DFT results

Q: What does DFT-PBE give for Ba2B6O9(OH)4 (P21)?
A: The a is 6.938 angstrom, the lattice constant b is 8.795 angstrom, the c lattice constant is 8.594 angstrom and the ∠(a, c) is 100.98 °.

Task: estimate the PET-MAD (a learned potential that was trained on r²SCAN), at its own relaxed structure and not DFT's result for SiI4 (Pa-3).
Answer: cell volume per atom 45 Å³/atom
Measurements on it find a volume of 42.98 Å³/atom (diffraction).